Simulation summary

[DFT (r2SCAN)] LaMg5Ga2 [Immm]: cell volume per atom = 22.9 A^3/atom
[DFT-PBEsol] rhombohedral AlB6Sb7 [R3]: cell volume per atom = 19.3 A^3/atom
[DFT (r2SCAN)] monoclinic Co3PtCu4 [P2/m]: cell volume per atom = 12.0 A^3/atom
[HSE06+D3(BJ)] orthorhombic GeSeTe [Immm], at a pressure of 4.5 GPa: cell volume per atom = 25.8 A^3/atom
[DFT-PBEsol] cubic V6InSn [Pm-3]: cell volume per atom = 14.7 A^3/atom
[r²SCAN+rVV10] WAl8 [I4/mmm], +1% biaxial strain in the (001) plane: cell volume per atom = 15.7 A^3/atom
[DFT (r2SCAN)] rhombohedral MgAl10O16 [R3m], uniaxial strain ∥ [1-100]: +0.8%: cell volume per atom = 9.3 A^3/atom
[hybrid DFT (HSE06)] rhombohedral TaIr3O8 [R-3]: cell volume per atom = 9.8 A^3/atom
[DFT (LDA)] cadmium telluride: cell volume per atom = 32.9 A^3/atom [measured: volume 34.01 Å³/atom (diffraction)]
[hybrid DFT (HSE06)] monoclinic NiWSe4 [P2/c], uniaxial strain ∥ [100]: +0.75%: cell volume per atom = 18.8 A^3/atom
[DFT-PBEsol] HgIn4Sb4Se [R3m], +0.8% uniaxial strain along [11-20]: cell volume per atom = 33.7 A^3/atom
[rigid-ion Morse (force field)] orthorhombic magnesium orthogermanate [Imma]: cell volume per atom = 10.6 A^3/atom [measured: Mg2GeO4 (Fd-3m): volume 10.01 Å³/atom (diffraction)]
[DFT-PBEsol] orthorhombic Nb3WMo3 [Fmm2], uniaxial strain ∥ [010]: -2.25%: cell volume per atom = 16.1 A^3/atom
[r²SCAN+rVV10] trigonal Ir2Ni [P-3m1], (11-20) biaxial strain, ε = +1.5%: cell volume per atom = 13.3 A^3/atom
[r²SCAN+D3(BJ)-ATM] C6H3F3 [C2/c]: cell volume per atom = 10.8 A^3/atom [measured: volume 11.65 Å³/atom (233 K, diffraction)]
[DFT-PBEsol] hexagonal tin carbide [P63mc], uniaxial strain ∥ [11-20]: -0.8%: cell volume per atom = 15.8 A^3/atom
[DFT (r2SCAN)] orthorhombic Zr2Ti4GeAs2 [Amm2], (001) biaxial strain, ε = +1%: cell volume per atom = 18.0 A^3/atom
[DFT (r2SCAN)] LaSc3Co4Ge2Si2 [I4mm], -3% biaxial strain in the (001) plane: cell volume per atom = 16.6 A^3/atom
[MACE-MPA-0 (machine-learned potential)] monoclinic Ba2CN2Cl2 [C2/m]: cell volume per atom = 25.4 A^3/atom
[PET-MAD-S 1.6 (machine-learned potential)] Pb3Zn2STe4 [R3m], at 1.5 GPa: cell volume per atom = 28.3 A^3/atom
[PET-OMAD-S (machine-learned potential)] Ag7Ga [Fmmm]: cell volume per atom = 16.5 A^3/atom
[hybrid DFT (HSE06)] cubic RbCaRhF6 [F-43m]: cell volume per atom = 14.5 A^3/atom
[hybrid DFT (HSE06)] tetragonal TaRu2Al5 [I4/mmm], at a pressure of 6 GPa: cell volume per atom = 14.3 A^3/atom
[DFT (r2SCAN)] tetragonal strontium stannate [I4/mcm], uniaxial strain ∥ [110]: -3.6%: cell volume per atom = 13.1 A^3/atom [measured: unstrained SrSnO3 (Pnma): volume 13.13 Å³/atom (diffraction)]
[rev-vdW-DF2] rhombohedral NbMoS4 [R3m], at a pressure of 4.5 GPa: cell volume per atom = 17.0 A^3/atom
[mBEEF] trigonal cesium hexafluoromanganate(IV) [P-3m1], (0001) biaxial strain, ε = +2%: cell volume per atom = 19.2 A^3/atom
[DFT (LDA)] cubic WRuCo4 [F-43m] (remark: doubtful): cell volume per atom = 11.1 A^3/atom
[HSE06+D3(BJ)] C14H14N4O6 [P-1] (remark: doubtful: the cell isn't fully relaxed): cell volume per atom = 9.0 A^3/atom [measured: volume 9.58 Å³/atom (150 K, diffraction)]
[HSE06+D3] CB4Cl6O [R3m], at 0.5 GPa: cell volume per atom = 21.5 A^3/atom [measured: CB4Cl6O (R3m) at ambient pressure: volume 22.69 Å³/atom (292 K, diffraction)]
[DFT-PBEsol] tetragonal MoCuAl2 [P4/mmm], (100) biaxial strain, ε = +2.4%: cell volume per atom = 14.0 A^3/atom
[Stillinger-Weber (force field)] triclinic Zn5HgTe6 [P1] (remark: doubtful: it relaxed to a cell whose proportions differ from the given one's by over 8%): cell volume per atom = 27.4 A^3/atom
[hybrid DFT (HSE06)] FeSi-type PtAl, uniaxial strain ∥ [110]: +1%: cell volume per atom = 14.5 A^3/atom